## Ag₃Al in R-3m, #166, (11-20)-oriented surface, 7.2 Å thick film
DFT-r2SCAN results
surface energy σ: 1.01 J m-2

## FeAuSb₄ in P2₁/c, #14, Pd_{Au} defect, substituted fraction x = 1/4
OFR2 results
remark: doubtful: it includes the strain energy of another functional's geometry
energy of substitution: -0.54 eV

## YPd2Sn in P63/mmc
r²SCAN+SOC results
volume: 20.1 Å3/atom
expt.: YPd2Sn (Fm-3m): volume 18.96 Å³/atom (diffraction)

## Ge₅S₆ in C2/m, #12
mBEEF results
calculated E_gap: 0.00 eV

## Zn₃S₂Se in Cmc2₁, #36, (1 1 0)-oriented surface, 3.8 Å thick film
DFT-r2SCAN results
calculated E_gap: 3.52 eV

## MgCdZn₄O₆ in Cmmm, #65
DFT-r2SCAN results
crystallographic density D_x: 6.587 g/cm^3
mean distance to the closest neighbouring atom: 2.102 Å
unit-cell edge length a: 4.399 Å
cell parameter along the b axis: 12.94 Å
cell parameter along the c axis: 4.378 Å
average distance from Mg to its 6 nearest neighbors: 2.165 Å

## CoMoP₂ in P6₃/mmc, #194
PBEsol+DMFT results
largest persistent d-electron local moment in the paramagnet: 0.077 Bohr magnetons
largest instantaneous d-shell magnetic moment: 1.726 Bohr magnetons

## MgCd₂HgTe₄ in P3m1, #156, (11-20)-oriented surface, 6.9 Å thick film
DFT-HSE06 results
CBM depth below vacuum: 3.48 eV

## Cu2CrGaO4 in C2/m, Cd substituting for Cu, 1 in 8
DFT-PBEsol results
net spin magnetic moment per cell: 0.906 Bohr magnetons
maximum local spin moment: 2.419 Bohr magnetons

## LaYPdCu in F-43m
HSEsol+SOC results
remark: doubtful
average v_F: 5.043 10⁵ m/s

## SnHfSe₃ in P2₁/m, #11, sheet, 2-layer
rVV10 results
CBM depth below vacuum: 4.85 eV

## MgLaAgSi₂ in I-4m2, #119
DFT-r2SCAN results
heat of formation: -0.51 eV atom⁻¹